{"formula": "cubic intermetallic PdAu", "sg": "Pm-3m, #221", "xc": "MACE-MPA-0 (machine-learned potential)", "remark": "without LO-TO splitting", "ω_max(Γ) [cm^-1]": 152}
{"formula": "alpha-Li2O", "expt.": "highest zone-centre phonon = 520 cm⁻¹ (antifluorite, powder, Raman spectroscopy)", "xc": "LAK", "remark": "doubtful; without LO-TO splitting", "ω_max(Γ) [cm^-1]": 403}
{"formula": "monoclinic PbSiCl6", "sg": "C2, #5", "xc": "MACE-MPA-0+D3(BJ) (machine-learned potential)", "remark": "without LO-TO splitting", "ω_max(Γ) [cm^-1]": 374}
{"formula": "hexagonal tantalum niobium phosphide (TaNbP2)", "sg": "P-6m2, #187", "xc": "r2SCAN+rVV10", "remark": "without LO-TO splitting", "ω_max(Γ) [cm^-1]": 403}
{"formula": "rhombohedral Al2PAs", "sg": "R3m, #160", "xc": "RPBE", "remark": "without LO-TO splitting", "ω_max(Γ) [cm^-1]": 402}
{"formula": "trigonal molybdenum tungsten nitride (Mo3W5N8)", "sg": "P-3m1, #164", "xc": "PET-OMat-S (machine-learned potential)", "remark": "doubtful: the cells may differ in a second way, such as a distortion that only some of them made, so their differences needn't come from the stated change; without LO-TO splitting", "ω_max(Γ) [cm^-1]": 618}
{"formula": "trigonal magnesium zinc sulfide (MgZn3S4)", "sg": "P3m1, #156", "case": "under biaxial strain of +1.5% in the (0001) plane, other dimensions fixed", "xc": "PBEsol", "remark": "without LO-TO splitting", "ω_max(Γ) [cm^-1]": 375}
{"formula": "hexagonal MgLa4OS6", "sg": "P6_3mc, #186", "xc": "PET-OMat-S (machine-learned potential)", "remark": "without LO-TO splitting", "ω_max(Γ) [cm^-1]": 360}
{"formula": "hexagonal Ge2Sb2Te5", "sg": "P-3m1", "case": "-2.4% biaxial strain in the (0001) plane", "expt.": "unstrained Ge2Sb2Te5 (alloy, P-3m1): highest zone-centre phonon = 173.4 cm⁻¹ (Raman scattering at 633 nm)", "xc": "LDA", "remark": "without LO-TO splitting", "ω_max(Γ) [cm^-1]": 180}
{"formula": "rutile MnF2", "sg": "P42/mnm", "case": "+3.6% biaxial strain in the (001) plane, other dimensions held", "expt.": "unstrained MnF2 (P42/mnm): highest zone-centre phonon = 476 cm⁻¹ (polarized Raman scattering at room temperature)", "xc": "PW91", "remark": "not the ground state; without LO-TO splitting", "ω_max(Γ) [cm^-1]": 417}
{"formula": "gallium nitride (GaN)", "expt.": "highest zone-centre phonon = 692 cm⁻¹ (300 K, inelastic x-ray scattering)", "xc": "GFN1-xTB (tight binding)", "remark": "without LO-TO splitting", "ω_max(Γ) [cm^-1]": 461}
{"formula": "rock-salt TaN", "xc": "PBE", "remark": "without LO-TO splitting", "ω_max(Γ) [cm^-1]": 391}
{"formula": "niobium oxide (NbO2)", "case": "freestanding sheet", "xc": "PBE", "remark": "without LO-TO splitting", "ω_max(Γ) [cm^-1]": 609}
{"formula": "CsCl-type AlRu", "xc": "PBE", "remark": "without LO-TO splitting", "ω_max(Γ) [cm^-1]": 309}
{"formula": "tetragonal TeSe", "sg": "P4/mmm, #123", "case": "-1.5% uniaxial strain parallel to [110]", "xc": "PBEsol", "remark": "without LO-TO splitting", "ω_max(Γ) [cm^-1]": 156}
{"formula": "trigonal Al4Te2SeS", "sg": "P3m1, #156", "xc": "MACE-MPA-0+D3(BJ) (machine-learned potential)", "remark": "without LO-TO splitting", "ω_max(Γ) [cm^-1]": 400}
{"formula": "tetragonal cerium zirconium oxide (Ce3ZrO8)", "sg": "P4/mmm, #123", "xc": "SevenNet-l3i5 (machine-learned potential)", "remark": "without LO-TO splitting", "ω_max(Γ) [cm^-1]": 592}
{"formula": "BaSrTi2O6", "sg": "P4/mmm", "case": "+1.5% uniaxial strain along [001]", "xc": "PBE", "remark": "without LO-TO splitting", "ω_max(Γ) [cm^-1]": 646}
{"formula": "4H-ZnS", "case": "relaxed from P63mc", "expt.": "ZnS (F-43m): highest zone-centre phonon = 276.9 cm⁻¹ (inelastic neutron scattering at room temperature)", "xc": "PBE", "remark": "without LO-TO splitting", "ω_max(Γ) [cm^-1]": 324}
{"formula": "rhombohedral zinc hafnium oxide (ZnHfO3)", "sg": "R3c, #161", "xc": "PET-MAD-S 1.6 (machine-learned potential)", "remark": "without LO-TO splitting", "ω_max(Γ) [cm^-1]": 766}
{"formula": "tetragonal magnesium zinc telluride (MgZnTe2)", "sg": "P-4m2, #115", "xc": "PBEsol", "remark": "without LO-TO splitting", "ω_max(Γ) [cm^-1]": 274}
{"formula": "monoclinic hafnium zirconium nitride (Hf5Zr3N8)", "sg": "Cm, #8", "xc": "PET-OMAD-S (machine-learned potential)", "remark": "without LO-TO splitting", "ω_max(Γ) [cm^-1]": 561}
{"formula": "orthorhombic titanium hafnium selenide (TiHfSe4)", "sg": "Imma, #74", "xc": "PET-MAD-S 1.6 (machine-learned potential)", "remark": "without LO-TO splitting", "ω_max(Γ) [cm^-1]": 282}
{"formula": "tetragonal intermetallic SrMg2In", "sg": "P4/mmm, #123", "xc": "PET-MAD-S 1.6 (machine-learned potential)", "remark": "doubtful: it relaxed to a cell whose proportions differ from the given one's by over 8%; without LO-TO splitting", "ω_max(Γ) [cm^-1]": 208}